How well do first-principles methods describe olivine FePO4 (Pnma)?

Volume
- calculated, r2SCAN+rVV10: 11.22 Å³/atom
- calculated, r2SCAN+U: 11.47 Å³/atom
- lab: 11.32 Å³/atom (diffraction)

Density
- calculated, r2SCAN+U: 3.64 g/cm³
- calculated, r2SCAN+rVV10: 3.72 g/cm³
- lab: 3.75 g/cm³ (η, crystal structure)
- lab: 3.672 g/cm³ (heterosite, calculated from X-ray cell)
- lab: 3.69 g/cm³ (η, crystal structure)

Néel temperature
- calculated, r2SCAN+U: 96 K
- lab: 125 K (by neutron diffraction, on a powder)
- lab: 114 K (η (heterosite), magnetic susceptibility)

Formation energy
- calculated, r2SCAN+rVV10: -2.144 eV/atom
- calculated, r2SCAN+U: -2.194 eV/atom
- lab: -299.6 kcal/mol, or -2.165 eV/atom (formation enthalpy, heterosite)